Computed values

Q: What does PET-OMAD-S (machine-learned potential) give for Al3 As1 Ga1 Sb3 (#8)?
A: The atomic volume is 27 A^3/atom.

Q: What does MACE-MPA-0 (machine-learned potential) give for Cu2CdHfO4 (C2/m)?
A: The atomic volume is 15 A^3/atom.

Task: estimate the WC result for rhombohedral BaTiO3 (R3m) (-3% biaxial strain in the (0001) plane).
Answer: atomic volume 12 A^3/atom
Measurements on unstrained BaTiO3 (R3m) find a volume of 12.85 Å³/atom (diffraction).

Q: What does SevenNet-0 (machine-learned potential) give for La1 Na1 O6 Zr2 (#123)?
A: The atomic volume is 14 A^3/atom.

Task: estimate the PBE+D3(BJ) result for ordered W0.5Mo0.5S2 (#187) (-2% [1-100] uniaxial strain).
Answer: atomic volume 17 A^3/atom

Q: What does PBE give for Au1 Pd1 Sn8 (#21)?
A: The atomic volume is 26 A^3/atom.

Task: estimate the PET-OMAD-S+D3(BJ) (machine-learned potential) result for ordered In1.5Ga0.5S3 (#146).
Answer: atomic volume 20 A^3/atom

Q: What does rigid-ion Morse (force field) give for Ba3 O9 Sn1 Ti2 (#123) (+1.6% [001] uniaxial strain)?
A: The atomic volume is 13 A^3/atom.